Formula, Space group, Functional, Remark, Result, measured
Sc₃Si₅/Si junction with Zr-first stacking and 1/3 of plane 1 occupied by Al at a doping level of 3 × 10²⁰/cm³, -, our DFT code (LDA), -, n-type Schottky barrier height 0.0294 eV; ideal work of separation 2.83 J/m^2; Fermi-level depth (in the slab's own bands) 0.00 eV; common logarithm of the p-contact specific contact resistance -8.62 Ω cm², -
Ti₅SbTe₂ (001), "I4/mcm, #140", r²SCAN, -, γ_surf 0.84 J/m^2, -
arsenolite (As₄O₆), -, DD-r²SCANH with spin-orbit coupling, -, calculated band gap 7.06 eV, band gap = 4.0 eV (senarmontite type)
"InAs incorporating 47% GaAs and 10^20.11 zinc atoms per cm³, grown at 900 °C with anion share 0.65 under a hydrogen pressure of 10^−1 bar and subsequently heat-treated at 400 °C", -, VASP (PBEsol with hybrid band edges), -, log10 p (cm^-3) 19.89; thermal ionisation energy of the acceptor 0.0190 eV; μ − μ_sat -0.103 eV, -
Mg2Sn, P-62m, r²SCAN, -, cell volume per atom 23.7 Å³/atom, Mg2Sn (Fm-3m): volume = 25.73 Å³/atom (diffraction)
reidite-type HfSiO₄, -, r²SCAN+rVV10, -, net spin moment 0.00 μB per atom, -
La₃CO₂, "P3̄m1, #164", r²SCAN+rVV10, -, cell volume per atom 18.4 Å³/atom, -
"Ge, doped with 10^19.92 cm⁻³ Ga and 10^20 cm⁻³ Sn, grown at 900 °C with 10^−6 bar of hydrogen", -, VASP (PBEsol), an upper limit, log10 of the number of compensating elementary charges per cm³ 12, -
C11b MoGe₂, -, r²SCAN, -, net spin moment 0.00 μB per atom, -
Ni₂SnTe₂ (0001), "P6₃/mmc, #194", RPBE, -, ΔE_C (RPBE) 4.70 eV; RPBE adsorption energy of CH₃ 1.23 eV; energy of adsorption of C minus that of CH₃ using the Hammer–Hansen–Nørskov revised PBE (RPBE) functional 3.46 eV, -
"GaAs, doped with 10^19.1 cm⁻³ Mg, grown at 475 °C with anion share 0.7", -, our DFT code (r²SCAN), -, log10 p (cm^-3) 19.10; thermal ionisation energy of the acceptor 0.0208 eV; log10 of the number of compensating elementary charges per cm³ 12.5; μ − μ_sat 0.158 eV, -
"ZrO2: monoclinic ZrO2 with 1 N, 1 Ti and 1 H added, and 1 Zr removed, in charge state −2, structure 2db0bf", -, our DFT code (PBEsol), -, energy difference ΔE with respect to the starting configuration -2.16 eV, -